Compound	Symmetry	System	Functional	Result	experimental value
ferroelectric lithium metatantalate	No. 161	biaxially strained by +2.25% in the (0001) plane	GGA-PBEsol	lattice constant a 5.260 Å; lattice constant c 13.60 Å; density 7.213 g/cm³; mean distance to the nearest neighbour 1.966 Å; shortest distance from Ta to its first shell of neighbours 1.930 Å; longest distance from Ta to its first shell of neighbours 2.061 Å	unstrained LiTaO3 (R3c): a = 5.153, c = 13.767 Å (powder XRD), density 7.45 g/cm³ (single crystal, trigonal 3m)
W3MoS4Te4	Pm	+1% uniaxial strain along [010]	r2SCAN+D3(BJ)	longest distance from Te to its first shell of neighbours 2.763 Å; mean transverse strain -0.331 %	-
Ti4MoN5	No. 12	biaxially strained by -1% in the (001) plane	PET-OMAD-S (machine-learned potential)	volume 9.3 Å³ per atom	-
ordered Mg0.5Zn0.5O	No. 187	biaxially strained by -0.5% in the (10-10) plane	GGA-PBEsol	energy relative to the unstrained cell 0.338 meV/atom; mean in-plane stress, positive in tension -0.836 GPa	-